K4Ra2PbAs4 (P6_3cm) | HSE | theoretical E_g (direct) 0.83 eV
AgScP2Se6 (P-31c) | HSE | theoretical E_g (direct) 2.49 eV
AgBiSe2 (P-3m1) | HSEsol | theoretical E_g (direct) 1.31 eV | calculated density 8.12 g/cm^3 [experiment: AgBiSe2 (room-temperature phase, hexagonal, P-3m1): density = 7.94 g/cm³ (298 K, X-ray)]
cotunnite (PbCl2) (Pnma) | HSE | theoretical E_g (direct) 5.01 eV [experiment: band gap = 4.86 eV (probably a direct gap, at an unstated temperature, from optical spectra, on microcrystals embedded in NaCl)]
YBiThO6 (P1) | r²SCAN | theoretical E_g (direct) 1.02 eV
RaTiO3 (P4mm) | r2SCANh | theoretical E_g (direct) 3.65 eV | calculated density 7.74 g/cm^3 | energy relative to competing phases -11 meV atom⁻¹
RbTaF6 (R-3) | HSE | theoretical E_g (direct) 8.63 eV
K2ZrSe3 (Cmc2_1) | GGA-PBE | theoretical E_g (direct) 1.52 eV
Cs2TiSiO5 (C2/m) | r²SCAN | theoretical E_g (direct) 4.02 eV
half-Heusler ScNiSb (F-43m) | GGA-PBE | theoretical E_g (direct) 1.20 eV
CuGaSi2N4 (I-4) | r2SCANh | theoretical E_g (direct) 3.33 eV | calculated density 5.11 g/cm^3 | energy relative to competing phases 79 meV atom⁻¹
TiPtSi (F-43m) | r²SCAN | theoretical E_g (direct) 2.06 eV